Crystal & Symmetry & System & measured & Method & Remark & Result \\
\hline
cubic BaO$_3$Sn & Pm$\bar{3}$m, #221 & - & a = 4.117 Å (cubic), density = 7.232 g/cm³ (perovskite type, X-ray cell volume) & GGA-PBE & - & lattice constant a 4.175 Å; crystallographic density D$_x$ 6.940 g/cm^3; mean nearest-neighbour distance 2.260 Å; average distance between Ba and its 12 nearest neighbours 2.952 Å \\
gamma-GaSe & R3m & sheet, 3 layers & GaSe (phase not stated): electron affinity = 3.35 eV & HSE06@PBE & - & CBM depth below vacuum 3.7 eV \\
CdI2-type PtSe$_2$ & - & freestanding sheet, 1 layer & - & GGA-PBE & doubtful: it includes the strain energy of another functional's geometry & ΔH$_f$ -0.4 eV per atom \\
tetragonal tungsten boride (W$_2$B) & I4/mcm, #140 & (101) surface, 3.6 Å film & - & LDA & - & DOS near E$_F$ (about ±0.2 eV) 0.700 states/eV per atom \\
(110)-oriented α-Ca surface & - & 13.5 Å film & - & GGA-PBEsol & - & specific surface energy 0.6 J/m^2 \\
monoclinic Co$_3$Cu$_2$ intermetallic & C2/m, #12 & (001) surface, 7.9 Å film & - & GGA-PBE & - & magnetic moment per atom 1.0 Bohr magnetons per atom \\
SnPb5C2Ge4 & C2 & - & - & PBEsol+D3 & - & DOS near E$_F$ (about ±0.4 eV) 0.260 states/eV per atom \\
monoclinic hafnium zirconium tin sulfide (HfZrSn$_2$S$_8$) & Pm, #6 & freestanding sheet, 1 layer & - & rev-vdW-DF2 & - & m$_h$* (harmonic average over directions) 0.360 m₀ \\
LaCu4Ni & Cmmm & - & - & GGA-PBEsol & - & crystallographic density D$_x$ 8.406 g/cm^3; mean nearest-neighbour distance 2.546 Å; lattice constant a 5.071 Å; cell length b 8.812 Å; unit-cell parameter c 3.995 Å; average distance between Ni and its 6 nearest neighbours 2.489 Å \\
rhombohedral aluminum indium oxide (AlInO$_3$) & R3c, #161 & - & - & SevenNet-l3i5+D3(BJ) (machine-learned potential) & - & bulk elastic modulus 174 GPa \\
tetragonal CNNb$_2$ & P4/mmm, #123 & - & - & PET-OMat-S (machine-learned potential) & - & energy relative to the composition-weighted average of NbC and NbN in their Fm$\bar{3}$m forms -19.81 meV/atom \\
TaNbAsP & Imm2 & - & - & GGA-PBEsol & - & DOS near E$_F$ (about ±0.2 eV) 0.164 states/eV per atom; average Fermi velocity 3.516 10⁵ m/s; VRH shear modulus G 110.6 GPa; isotropic Young's modulus in the Voigt–Reuss–Hill (VRH) scheme 279.5 GPa \\
bcc Fe & Im-3m & - & ordered moment = 2.2 μB (for Fe, neutron scattering) & LDA & - & DOS near E$_F$ (about ±0.4 eV) 0.993 states/eV per atom; spin polarization near E$_F$ 28.31 %; largest single-site spin moment (m$_{max}$) 2.111 μ_B \\
rhombohedral indium gallium magnesium oxide (InGaMgO$_4$) & R3m, #160 & (11$\bar{2}$0) surface, 5.0 Å film & - & r²SCAN & - & ionization potential 6.0 eV \\
(010)-oriented monoclinic C$_2$GeSi$_2$Sn surface & Cm, #8 & 5.2 Å film & - & GGA-PBEsol & - & work function φ 4.9 eV \\
B2 ScAg & Pm-3m & (110) surface, 12.2 Å film & - & GGA-PBE & - & work function φ 3.6 eV \\
PdNi2 & I4/mmm & (101) surface, 10.3 Å film & - & LDA & doubtful: it includes the strain energy of another functional's geometry & specific surface energy 2.7 J/m^2 \\
hafnium oxide (HfO$_2$) & - & slab model of the (100) surface, about 12 Å thick, with Se for the outermost O & - & WC & - & CBM depth below vacuum 5.1 eV \\
Cr2ICl2Br3 & - & sheet & - & r²SCAN & - & mean nearest-neighbour distance 2.460 Å; distance between the outermost atomic planes 3.129 Å; lattice constant a 6.231 Å; cell length b 11.21 Å; average distance between Cl and its 2 nearest neighbours 2.367 Å; average distance between I and its 2 nearest neighbours 2.706 Å \\
tetragonal potassium nickel selenide (KNi$_2$Se$_2$) & I4/mmm, #139 & - & a = 3.91, c = 13.414 Å (tetragonal ThCr2Si2-type, powder, diffraction) & r²SCAN & - & lattice constant a 3.911 Å; unit-cell parameter c 13.03 Å \\
(110)-oriented cubic ReSTe surface & F$\bar{4}$3m, #216 & 8.8 Å film & - & WC & - & calculated band gap E$_g$ 0.0 eV \\
monoclinic CSi & C2, #5 & neutral $\mathrm{Vac_{Si}}$ (site 2 of 3), 30-atom cell & - & GFN1-xTB (tight binding) & - & DOS near E$_F$ (about ±0.4 eV) 0.105 states/eV per atom \\
(100)-oriented cristobalite-like AsBO$_4$ surface & - & 6.9 Å film & - & r²SCAN & - & ionization potential 7.4 eV \\
Al & - & slab model of the (11$\bar{2}$0) surface, about 10 Å thick, with Sc for the outermost Al & - & RPBE & - & work function φ 3.3 eV \\
SnSiO4 & P21212 & - & - & WC & - & calculated band gap E$_g$ 2.3 eV \\
4H-S$_2$Sn & - & freestanding sheet, 1 layer & bulk S2Sn (4-layer polytype, P63mc): band gap = 2.22 eV (optical absorption) & PBE0@PBE & - & calculated band gap E$_g$ 3.1 eV \\
monoclinic Al$_2$B$_3$N$_5$ & C2, #5 & neutral $\mathrm{Vac_{N}}$ (site 2 of 3), 30-atom cell, from the pure elements & - & GGA-PBE & doubtful: it includes the strain energy of another functional's geometry & ΔE$_f$ 5.0 eV \\
Zr2W2C3 & R3m & B substituting for C (site 2 of 3), 1 in 12 & - & GGA-PBEsol & - & DOS near E$_F$ (about ±0.4 eV) 0.363 states/eV per atom \\
rhombohedral Al$_2$As$_3$Ga$_2$Sb & R3m, #160 & - & - & LDA & doubtful: the gap is so narrow that the bands may be inverted & m$_h$* (harmonic average over directions) 0.169 m₀ \\
rocksalt CV & Fm$\bar{3}$m, #225 & neutral $\mathrm{N_{i}}$, 32-atom cell, V-rich & - & SevenNet-l3i5 (machine-learned potential) & - & ΔE$_f$ 3.1 eV \\
BVS4 & I-4 & (100) surface, 5.0 Å film & - & r²SCAN & - & ionization potential 6.1 eV \\
trigonal strontium magnesium copper antimonide (SrMgCuSb$_2$) & P3m1, #156 & (11$\bar{2}$0) surface, 6.7 Å film & - & GGA-PBEsol & - & DOS near E$_F$ (about ±0.2 eV) 0.254 states/eV per atom \\